Calculated properties

Formula	Symmetry	Case	Functional	Remark	Result	expt.
GaAl2As3	Imm2	-	GGA-PBEsol	-	hole effective mass (harmonic mean over directions) 0.182 mₑ	-
ZrPtAl2	Pmma	-	GGA-PBEsol	-	atomic volume 16.4 Å3/atom	-
W2Ir3Co3	Amm2	-	GGA-PBEsol	-	near-Fermi-level density of states (DOS, window half-width ≈ 0.2 eV) 0.697 states/eV per atom; spin polarisation of the electronic states near the Fermi level 1.29 %; maximum local spin moment 0.504 Bohr magnetons	-
Ge4S7Se	R3m	-	r²SCAN	doubtful: it includes the strain energy of another functional's geometry	E_f -0.23 eV atom⁻¹	-
strontium disulfide (SrS2)	I4/mcm	-	r²SCAN	-	calculated lowest direct band-gap energy E_dir 2.440 eV	-
InNbC2	P6_3mc	-	HSE	-	calculated bandgap 0.95 eV	-
PdCoNi2	F-43m	-	LAK	doubtful: it includes the strain energy of another functional's geometry	E_f 0.10 eV atom⁻¹	-
FeCo2Ni	P4mm	-	EAM (force field)	-	atomic volume 11.2 Å3/atom	-
alpha-trisilicon tetranitride	P31c	biaxial ε∥ = +1.6%, (11-20) plane	HSE06@PBE	-	calculated bandgap 6.08 eV	unstrained Si3N4 (P31c): optical gap = 5.6 eV (powder, diffuse reflectance edge)
cubic double perovskite Ba2ScTaO6	-	ordered P4/mmm structure with 100% unlike-atom pairs	GGA-PBE	-	calculated bandgap 3.16 eV	Ba2ScTaO6 (Fm-3m): band gap = 4.66 eV (powder, diffuse reflectance)
AuTlO2	P4mm	-	rev-vdW-DF2	-	atomic volume 15.5 Å3/atom	-
TiSnS3Se	P3m1	-	GGA-PBE	doubtful: the smearing may have much effect on the result	total magnetic moment per atom 0.00 μB per atom	-
B2 RuGa	-	cell parameters taken from RuAl	GGA-PBEsol	-	calculated bandgap 0.00 eV	-
indium monoiodide (InI)	Cmcm	-0.8% strain applied along the [010] axis	r²SCAN	-	lattice constant a 4.891 Å; b 12.78 Å; unit-cell parameter c 4.820 Å; D_calc 5.328 g/cm³; average distance from each atom to its closest neighbor 3.211 Å; shortest center-to-vertex distance in the I coordination polyhedron 3.211 Å	InI (Cmcm): a = 4.763, b = 12.781, c = 4.909 Å (diffraction, on the paper's own axes); unstrained InI (Cmcm): density = 5.32 g/cm³
Pb7Bi4Se13	C2/m	+1% strain applied along the [100] axis	r²SCAN+rVV10	-	hole effective mass (harmonic mean over directions) 0.792 mₑ	-
SnGe2SiO8	Cmm2	-	rigid-ion Morse (force field)	-	B0 270 GPa	-
TaCoGe2Si2	R3m	-	MACE-MPA-0 (machine-learned potential)	-	E_f -0.16 eV atom⁻¹	-
AuAlTe2	P-3m1	-	MACE-MPA-0 (machine-learned potential)	-	atomic volume 25.3 Å3/atom	-
Cd4S3Se	R3m	biaxial ε∥ = +1%, (0001) plane	GGA-PBE	-	ε⊥ (normal to the (0001) plane) -0.820 %	-
Mg2SnGeO6	R3	biaxial ε∥ = +1%, (0001) plane	GGA-PBE	-	atomic volume 11.0 Å3/atom	-
tiemannite (mercury(II) selenide)	-	+2.4% (111) biaxial strain, out-of-plane dimension fixed	GGA-PBEsol	-	strain energy per atom 11.22 meV/atom; half-trace of the in-plane stress tensor (compression negative) 2.535 GPa	-
RuFe2Ni	P4/mmm	cell parameters taken from RuFe2Pt	SCAN	-	near-Fermi-level density of states (DOS, window half-width ≈ 0.2 eV) 1.043 states/eV per atom; mean Fermi speed 2.300 10⁵ m/s; spin polarisation of the electronic states near the Fermi level -42.07 %; maximum local spin moment 3.234 Bohr magnetons	-
Nb3VSe6	P6_322	+2.25% strain applied along the [1-100] axis	GGA-PBEsol	-	mean transverse strain ε_trans -0.527 %	-
TiBiSc2O6	R3	-	CHGNet 0.3.0 (machine-learned potential)	-	lowest optical phonon frequency at Γ (imaginary shown as negative) 92.77 cm⁻¹	-